Computed values

1. Ge5 Pb3 [Amm2], +0.75% biaxial strain in the (010) plane: DFT-r2SCAN (remark: without LO-TO splitting) highest zone-center phonon frequency 229 cm⁻¹
2. famatinite-type Cu3AsSe4, +4.5% shear strain between [110] and [001]: DFT-PBEsol (remark: without LO-TO splitting) highest zone-center phonon frequency 228 cm⁻¹
3. CaGe [Cmcm]: DFT-HSE06 (remark: without LO-TO splitting) highest zone-center phonon frequency 227 cm⁻¹
4. Cs1 K1 Li2 Se4 Zr1 [P2], -1% uniaxial strain along [100]: DFT-PBEsol (remark: without LO-TO splitting) highest zone-center phonon frequency 414 cm⁻¹
5. scheelite-type BaMoO4 [I41/a], +1.6% uniaxial strain along [100]: DFT-PBEsol (remark: without LO-TO splitting) highest zone-center phonon frequency 891 cm⁻¹ [measured: unstrained BaMoO4 (I41/a): highest zone-centre phonon 892 cm⁻¹ (spontaneous Raman)]
6. anti-ThCr2Si2-type Gd2BiO2, +2% biaxial strain in the (001) plane: DFT-r2SCAN (remark: without LO-TO splitting) highest zone-center phonon frequency 483 cm⁻¹
7. Pb2GeSn [P3m1]: PET-OMat-S (machine-learned potential) (remark: without LO-TO splitting) highest zone-center phonon frequency 162 cm⁻¹
8. Mo1 O8 V2 [Cmm2], -1% uniaxial strain along [100]: DFT-PBEsol (remark: without LO-TO splitting) highest zone-center phonon frequency 976 cm⁻¹
9. Al1 Mo2 Rh1 [P4/mmm]: DFT-PBEsol (remark: without LO-TO splitting) highest zone-center phonon frequency 324 cm⁻¹
10. Li1 Ni4 Sb1 [C2/m]: MACE-MPA-0 (machine-learned potential) (remark: without LO-TO splitting) highest zone-center phonon frequency 479 cm⁻¹
11. Ca3As2P [P-62m], -0.75% uniaxial strain along [0001]: SevenNet-0 (machine-learned potential) (remark: without LO-TO splitting) highest zone-center phonon frequency 396 cm⁻¹
12. Mo1 S1 Se1 [Cm], +2.25% biaxial strain in the (100) plane, other dimensions held: rVV10 (remark: without LO-TO splitting) highest zone-center phonon frequency 399 cm⁻¹ [measured: Mo1 S1 Se1 (Janus 2H-type monolayer, P3m1): highest zone-centre phonon 444 cm⁻¹ (monolayer, 10 K, Raman)]
13. B2 N1 P1 [P-4m2]: DFT-PBEsol (remark: without LO-TO splitting) highest zone-center phonon frequency 910 cm⁻¹
14. Al3 In3 P1 Sb5 [P3m1]: MACE-MPA-0 (machine-learned potential) (remark: without LO-TO splitting) highest zone-center phonon frequency 380 cm⁻¹
15. WNb5C6 [P-6m2]: SevenNet-l3i5 (machine-learned potential) (remark: without LO-TO splitting) highest zone-center phonon frequency 709 cm⁻¹
16. C49 hafnium disilicide [Cmcm], at 4 GPa: MACE-MPA-0 (machine-learned potential) (remark: without LO-TO splitting) highest zone-center phonon frequency 414 cm⁻¹